- B2 C2 Ge3 Hg3 (P-6m2, hexagonal): PBE (remark: doubtful) density of states within about 0.2 eV of the Fermi energy 0.310 states/eV per atom
- layered hexagonal AlN (P63/mmc), started as P63/mmc: PBE (remark: doubtful) frequency of the lowest Γ-point optical mode (negative values denote imaginary frequencies) 201.3 cm-1
- TiSe2O6 (P21/c), -0.8% biaxial strain in the (001) plane: PBEsol calculated E<sub>g</sub> 2.52 eV
- Hg1 I4 Mg1 (P-4m2, tetragonal), +1.5% (001) biaxial strain, out-of-plane dimension fixed: PBE+D3(BJ) (remark: without LO-TO splitting) highest optical phonon frequency at Γ 291 cm-1
- Hf1 S4 Se2 Sn2, nanosheet, isotropic in-plane strain of -2.4%: PBEsol (remark: doubtful) electron affinity (EA) 5.70 eV
- Al1 N3 Sc2 (C2/m, monoclinic): AM05 (remark: doubtful: it includes the strain energy of another functional's geometry) E<sub>f</sub> -1.63 eV/atom
- paraelectric LiTaO<sub>3</sub>, uniaxial strain ε = -2% along [0001]: HSE06@PBE (remark: doubtful: the step to a band edge, which was taken from another method's bands, may not hold here) calculated E<sub>g</sub> 5.16 eV [experiment: unstrained LiTaO3 (R3c): band gap = 4.7 eV]
- Pd3Ni3GeSi2 (P-6), at 16 GPa: PBEsol (V − V<sub>0</sub>)/V<sub>0</sub> -6.482 %
- Al2 Ga3 Sb5 (R3m, rhombohedral), under 6 GPa: PBE lattice parameter a 4.255 Å, c lattice constant 52.05 Å, calculated density 5.322 g/cm³, average nearest-neighbor distance ⟨d<sub>NN</sub>⟩ 2.602 Å, shortest Ga–X distance (X in the first shell) 2.597 Å, longest Ga bond length in the first coordination shell 2.604 Å
- As2 B3 In1 N2 (P3m1, trigonal): LDA mean atomic volume 12.0 A^3/atom
- Mo1 Te2 (Pa-3, cubic): AM05 density of states within about 0.4 eV of the Fermi energy 0.760 states/eV per atom, spin polarization around the Fermi energy -35.94 %, maximum atom-resolved spin moment 1.657 μB
- Fe2 Mn1 Ni5 Pd4 (Pmm2, orthorhombic), +2.4% (100) biaxial strain, out-of-plane dimension fixed: MACE-MPA-0 (machine-learned potential) E<sub>strain</sub> 16.58 meV/atom, average in-plane stress (tensile positive) 8.041 GPa
- hexagonal La<sub>2</sub>O<sub>3</sub>, uniaxial strain ε = +1% along [0001]: SevenNet-l3i5+D3(BJ) (machine-learned potential) mean atomic volume 16.3 A^3/atom [experiment: unstrained La2O3 (Ia-3): volume = 18.62 Å³/atom (diffraction)]
- calcite-type GaBO<sub>3</sub>, -1.5% strain along [1-100], no Poisson relaxation: PBEsol conduction-band effective mass 0.60 mₑ
- Fe1 In1 O3 (R3c, rhombohedral), spin-polarized, FM: LDA maximum atom-resolved spin moment 0.893 μB
- Ba1 F6 Pt1 (R-3, rhombohedral): SCAN E<sub>f</sub> -2.64 eV/atom
- O4 Ta1 Ti1 (Pmn2<sub>1</sub>, orthorhombic), in the unit cell of TiVO<sub>4</sub>: PBE maximum atom-resolved spin moment 0.192 μB
- InGaN2 (P3m1), at 6 GPa: GW (G0W0 from PBE) calculated E<sub>g</sub> 0.90 eV [experiment: In0.5Ga0.5N (alloy, wurtzite, P63mc): band gap = 1.75 eV (film, 295 K, optical absorption)]
- Ag1 Au1 Sn3 (C2, monoclinic): r2SCAN lattice parameter a 11.77 Å, unit-cell edge length b 6.435 Å, c lattice constant 6.301 Å, calculated density 9.222 g/cm³, average nearest-neighbor distance ⟨d<sub>NN</sub>⟩ 2.825 Å, β angle of the conventional unit cell 94.10 °
- Al9 Ta2 Ti1 (Fmmm, orthorhombic), under biaxial strain of +1% in the (001) plane: PET-OMat-S (machine-learned potential) mean atomic volume 16.2 A^3/atom
- Fe3 La2 Ru3 Si4 (P2/m, monoclinic): r2SCAN calculated E<sub>g</sub> 0.00 eV
- 4H-SiC, initial symmetry P63mc: RPBE mean atomic volume 10.7 A^3/atom [experiment: SiC (R3m): volume = 10.35 Å³/atom (diffraction)]
- S1 Se3 W2, nanosheet: HSE06@PBE valence band maximum below the vacuum level 5.37 eV
- zinc-blende AlP: LDA average electronic part of the relative permittivity 8.406, n<sub>avg</sub> (long-wavelength limit, mean over directions) 2.899, refractive index difference n<sub>e</sub> − n<sub>o</sub> 0.000 [experiment: electronic permittivity = 7.54, refractive index = 3 (zincblende, at 500 nm)]
- La1 Na1 O6 Zr2 (Pmm2, orthorhombic): HSE06@PBE calculated E<sub>g</sub> 5.44 eV
- Ag3 Al1 (Fm-3m, cubic): AM05 density of states within about 0.2 eV of the Fermi energy 0.263 states/eV per atom, Fermi velocity averaged over the Fermi surface 13.44 10⁵ m/s
- ZrSiO4 (P4/nbm): WC (remark: doubtful) conduction-band effective mass 1.89 mₑ
- B2 AlPd, uniaxial strain ε = +1.6% along [110]: PBE frequency of the lowest Γ-point optical mode (negative values denote imaginary frequencies) 212.6 cm-1
- C3 Nb1 Ta1 V1 (P-3m1, trigonal), P-3m1 site ordering, fraction of unlike pairs = 33%: r2SCAN calculated density 9.522 g/cm³, average nearest-neighbor distance ⟨d<sub>NN</sub>⟩ 2.175 Å, lattice parameter a 3.105 Å, c lattice constant 15.07 Å
- Ta2NbGe6 (C222): PBE lattice parameter a 5.000 Å, unit-cell edge length b 8.659 Å, c lattice constant 6.813 Å, calculated density 10.03 g/cm³, average nearest-neighbor distance ⟨d<sub>NN</sub>⟩ 2.684 Å
- Ba1 Nb1 S3 (P6<sub>3</sub>/mmc, hexagonal): PET-OMAD-S (machine-learned potential) elastic tensor component C<sub>44</sub> 5.68 GPa, Poisson's ratio (Hill) 0.356
- Ca1 P2 Zn2 (P-3m1, trigonal): PBE0 calculated direct band gap 2.714 eV